Simulation summary

When V2Pt3Zn [P4/mmm, tetragonal] is calculated with v2-sregTM, the theoretical band gap is 0.00 eV.

We ran HSE on Ga3AlAsSb3 [Pmm2, orthorhombic] (ε_biax = +1.2% in the (100) plane) and found that its theoretical band gap is 0.63 eV.

When HgCd3O4 [Pmmm] is calculated with HSE, the theoretical band gap is 0.00 eV.

We ran GGA-PBEsol on TiMoZnAl [Pmmm, orthorhombic] (constrained to the TiMoAuAl lattice) and found that its density of states within about 0.2 eV of the Fermi level is 0.538 states/eV per atom, its mean Fermi velocity is 4.163 10⁵ m/s, its Drude plasma energy (mean over directions) is 4.561 eV and its resistivity times mean free path, ρλ (mean over directions) is 11.99 10⁻¹⁶ Ω m².

We ran HSE on Zr2VC3 [P-3m1, trigonal] and found that its lowest optical phonon at the zone centre (negative if imaginary) is 132.4 cm⁻¹.

We ran DFT-LDA on Rb2LiAlF6 [P-3m1, trigonal] (remark: doubtful: it includes the strain energy of another functional's geometry) and found that its formation energy is -3.41 eV/atom.

We ran MS2 on Ta4GaSi [I422, tetragonal] and found that its density of states within about 0.2 eV of the Fermi level is 0.548 states/eV per atom.

When Cu6InSn [P-6m2, hexagonal] is calculated with MACE-MPA-0 (machine-learned potential) (remark: without LO-TO splitting), the highest zone-center phonon is 196 cm-1.

We ran PET-OMat-S (machine-learned potential) on Zn3SSe2 [I-4m2] and found that its volume is 22.4 Å³/atom.

Measurements on unstrained ZrPdSn (F-43m) find a volume of 21.05 Å³/atom (diffraction). When half-Heusler ZrPdSn (ε_biax = +2% in the (111) plane) is calculated with optB88-vdW, the volume is 22.4 Å³/atom.

When Ti2IrSi5 [C222, orthorhombic] is calculated with PBEsol+DMFT, the largest lasting moment of a d shell in the paramagnet is 0.125 μB, the largest instantaneous moment of a d shell is 1.644 μB and the mass enhancement of the quasiparticles is 1.091.

We ran GGA-PBEsol on ordered InP0.5As0.5 [Pmn21, orthorhombic] and found that its lowest optical phonon at the zone centre (negative if imaginary) is 48.29 cm⁻¹, its mean lattice thermal conductivity at 300 K is 29.58 W/(m K) and its mean lattice thermal conductivity at 300 K with a single isotope of each element is 29.66 W/(m K).

When Zr3Nb3N4 [R32, rhombohedral] (constrained to the Zr3Mo3N4 lattice) is calculated with optB88-vdW, the density of states within about 0.2 eV of the Fermi level is 0.527 states/eV per atom.

When Mg2CdSc6Hg3 [Cmmm, orthorhombic] is calculated with r²SCAN, the formation energy is -0.34 eV/atom.

We ran PET-MAD-S 1.6 (machine-learned potential) on V2Al [Cmcm, orthorhombic] (ε_biax = +2% in the (010) plane) (remark: without LO-TO splitting) and found that its highest zone-center phonon is 389 cm-1.

We ran HSE on LiTi2Ir3 [P4/mmm] and found that its bulk modulus is 217 GPa.